First-principles data

## GaIn2P2As in C2, #5
PET-OMAD-S+D3(BJ) (machine-learned potential) results
average volume per atom: 23.7 A^3/atom

## GaBaPO in P3m1, #156
MACE-MPA-0 (machine-learned potential) results
GH: 25.29 GPa
E_VRH: 65.44 GPa
second-order elastic constant C11: 88.76 GPa
second-order elastic constant C12: 32.64 GPa
second-order elastic constant C13: 38.80 GPa
second-order elastic constant C33: 78.07 GPa

## Sn2C in Fm-3m, #225
DFT (PBEsol) results
remark: without LO-TO splitting
ω_max(Γ): 122 1/cm

## Ga2At3 in I4_1/amd, #141
DFT-LDA results
average volume per atom: 34.7 A^3/atom

## Zn3MgNa2KRbP4 in Cm, #8
HSE06 hybrid DFT results
remark: doubtful: it includes the strain energy of another functional's geometry
mixing energy relative to K2Na2MgZn3P4 and Rb2Na2MgZn3P4 in the Fmm2 structure: 2.635 meV atom⁻¹

## SnCaC4N4S4 in C2, #5
DFT (PBEsol) results
lowest optical phonon frequency at Γ (imaginary shown as negative): 47.70 1/cm
average ε∞: 5.381
isotropically averaged refractive index n(λ → ∞): 2.320

## W2HfS2Se4 in P3m1, #156
r2SCAN+rVV10 results
D(E) averaged from about 0.2 eV below to about 0.2 eV above EF: 0.288 states/eV per atom

## MgY2Cu in P4/mmm
HISS results
D(E) averaged from about 0.2 eV below to about 0.2 eV above EF: 0.490 states/eV per atom
avg. Fermi velocity vF: 5.211 10⁵ m/s

## HgB2C8N8 in P-3m1, #164, (0001) in-plane biaxial strain of +3%
r2SCAN+D3(BJ) results
average volume per atom: 17.2 A^3/atom

## RuPbTeO6 in P312, #149
DFT (PBEsol) results
lowest optical phonon frequency at Γ (imaginary shown as negative): 79.78 1/cm

## AgCu3Ba2O4 in C2/m, #12, uniaxial strain ∥ [010]: -1%
r2SCAN+rVV10 results
E_strain: 0.482 meV atom⁻¹
uniaxial stress (tension positive): -0.926 GPa

## Ru2Cr in Cmmm, #65, same cell size and shape as CrAu2
r2SCAN meta-GGA results
average nearest-neighbor distance ⟨dNN⟩: 2.688 Å
mean Ru-site bond distance (CN = 12): 2.831 Å

## Sn2Si2CGe3 in Pmm2
DFT (PBEsol) results
unit-cell edge length a: 3.829 Å
b-axis length: 3.945 Å
cell parameter along the c axis: 11.22 Å
calculated density: 5.128 g/cm3
average nearest-neighbor distance ⟨dNN⟩: 2.322 Å

## AlZn2AgS3O in Cm, #8
DFT-LDA results
formation energy from the elements: -1.09 eV per atom

## Zn2BeS3 in Imm2, #44
DFT (PBEsol) results
formation energy from the elements: -0.91 eV per atom

## CsKSb2SSe3 in P1, -2.25% biaxial strain in the (001) plane, other dimensions held
r2SCAN meta-GGA results
calculated lowest direct band-gap energy E_dir: 1.889 eV

## CrBaF6 in R-3m, #166, at 12 GPa
r2SCAN meta-GGA results
unit-cell edge length a: 7.042 Å
cell parameter along the c axis: 6.775 Å
calculated density: 5.193 g/cm3
average nearest-neighbor distance ⟨dNN⟩: 1.904 Å
minimum first-shell coordination distance d_min of F: 1.802 Å
d_max from F to its first coordination shell: 1.802 Å
experimental value: CrBaF6 (R-3m) at ambient pressure: a = 7.328, c = 7.137 Å

## AlIn3P2As2 in Amm2, #38
HSE06 hybrid DFT results
average volume per atom: 25.6 A^3/atom

## ThGeSe in I4/mmm, #139
HISS results
calculated E_gap: 0.00 eV

## Mo3TaC2N2 in P3m1, #156
DFT (PBEsol) results
unit-cell edge length a: 2.883 Å
cell parameter along the c axis: 11.40 Å
calculated density: 10.54 g/cm3
average nearest-neighbor distance ⟨dNN⟩: 2.172 Å

## Cd2Hg3Te5 in R3m, -2% biaxial strain in the (0001) plane
N12 results
E_strain: 6.950 meV atom⁻¹
average in-plane stress (σxx + σyy)/2 (tensile > 0): -1.508 GPa

## CsRbLiInH6 in P3m1, -1.6% biaxial strain in the (0001) plane
HSE06 hybrid DFT results
calculated E_gap: 2.67 eV

## γ-copper(I) bromide, at 2 GPa
DFT (PBEsol) results
GH: 11.43 GPa
E_VRH: 32.38 GPa
second-order elastic constant C11: 73.26 GPa
second-order elastic constant C12: 61.08 GPa
second-order elastic constant C44: 17.39 GPa
experimental value: CuBr (F-43m) at ambient pressure: C11 43.5 GPa, C12 34.9 GPa, C44 14.7 GPa

## AlLu3C2F4 in Cm, #8, same cell size and shape as Lu3ScC2F4
LC-ωPBE results
calculated E_gap: 6.98 eV

## Al2Li2Se3Te in C2, #5
r2SCAN meta-GGA results
mean Li-site bond distance (CN = 4): 2.621 Å

## Pt2Zr2Se7Te in P3m1, #156, +1.5% [1-100] uniaxial strain, lateral dimensions fixed
rVV10 results
lowest optical phonon frequency at Γ (imaginary shown as negative): 18.61 1/cm

## NiPdSr in Imma, #74
SevenNet-0 (machine-learned potential) results
GH: 22.36 GPa
E_VRH: 60.45 GPa
Poisson's ratio (Hill): 0.352
longitudinal acoustic velocity (polycrystalline average): 3.645 km/s
vt (polycrystal): 1.744 km/s
Debye characteristic temperature from elastic data: 218.7 K

## Mo2VSi6 in C222
r2SCAN meta-GGA results
electron-phonon mass enhancement parameter λ: 0.221
electron mean free path (EMFP) at 300 K: 8.148 nm

## Ga2NSb in Pmc2_1, #26, uniaxial strain ∥ [100]: +2.4%
DFT-LDA results
D(E) averaged from about 0.2 eV below to about 0.2 eV above EF: 0.177 states/eV per atom

## TiMoWC3 in P-6, #174
DFT (PBEsol) results
lowest optical phonon frequency at Γ (imaginary shown as negative): 167.1 1/cm

## Ag2GeSiSe4 in Fmm2, #42
HSE06 hybrid DFT results
electron band mass: 0.31 m0

## Sc3LaN4 in P-6m2, #187
SevenNet-0 (machine-learned potential) results
formation energy from the elements: -1.58 eV per atom